LDA predicts that rhombohedral AlNi (space group R$\bar{3}$m) has a volume per atom of 11.7 Å³ per atom. Experimentally, AlNi (Pm-3m) has a volume of 11.96 Å³/atom (diffraction).
PBE predicts that a P$_{i}^{×}$ center in triclinic In$_{8}$PSb$_{7}$ (space group P1) (32-atom cell, from the pure elements) (remark: doubtful: it includes the strain energy of another functional's geometry) has a defect formation enthalpy ΔH$_{f}$ of 2.18 eV.
r²SCAN gives an I$_{S}$ center (next to 1 Pt and 2 Zr) in a sheet of PtS$_{2}$Se$_{2}$Zr (8.33% I) a cell spin magnetic moment of 1 μ_B and a maximum local spin moment of 0.244 μ_B.
LDA gives a V$_{C}^{×}$ center (site 2 of 4) in triclinic C$_{4}$Ge$_{2}$Si$_{5}$Sn (space group P1) (24-atom cell, from the pure elements) a defect formation enthalpy ΔH$_{f}$ of 1.78 eV.
LDA (VWN) predicts that hexagonal AgPbY (space group P$\bar{6}$2m) (remark: doubtful: the average over energy may be far from the value at the Fermi level itself, and can even change the other way) has a N(E) within ~0.4 eV of E$_{F}$ of 0.251 states/eV per atom.
PBE gives Ta (space group Im-3m) a N(E) within ~0.4 eV of E$_{F}$ of 1.271 states/eV per atom.
PBE predicts that an isolated sheet of CdTeMoO6 (space group P-421m) (2-layer) has a m$_{e}$* of 1.10 m0.
SCAN predicts that the (010) surface of Ge4Si3C (space group Cm) (9.4 Å film) has an electron affinity χ of 4.67 eV.
PET-OMat-S (machine-learned potential) gives cubic CoFe$_{14}$Pd (space group Pm$\bar{3}$m) a volume per atom of 11.9 Å³ per atom.
r²SCAN gives an orthorhombic AlGaTa$_{2}$(1 1 0) slab (space group Pmmm) (11.6 Å film) a WF of 4.68 eV.
r2SCAN+D3(BJ) gives a Se$_{Cl}$ center in orthorhombic ClOV (space group Pmmn) (under +1.5% of biaxial strain in the (001) plane, 25% Se) a cell spin magnetic moment of 7 μ_B.
PBE gives cubic GeSi$_{4}$Sn$_{3}$ (space group P$\bar{4}$3m) a volume per atom of 26.4 Å³ per atom.
PBEsol gives an In$_{Si}$ center (site 4 of 5) in trigonal Si$_{5}$Sn (space group P$\bar{3}$m1) (1 in 30) a substitution energy E$_{sub}$ of 0.74 eV.
MACE-MPA-0 (machine-learned potential) predicts that N substituting for S in Tl3VS4 (space group I-43m) (1 in 16) has a substitution energy E$_{sub}$ of 1.81 eV.
PBE gives a Zn$_{Al}$ center (5-fold site) in rhombohedral Al$_{2}$O$_{3}$ (space group R3m) (1 in 14) a cell parameter a of 3.050 Å, a unit-cell edge length c of 17.66 Å, a ⟨d$_{NN}$⟩ (dopant site, 5-fold coordination) of 1.967 Å and a lattice volume change on a per-atom basis of 1.961 %.
PBEsol gives Al substituting for Si (site 2 of 5) in Si5CGe4 (space group R3m) (1 in 15) a substitution energy E$_{sub}$ of 0.50 eV.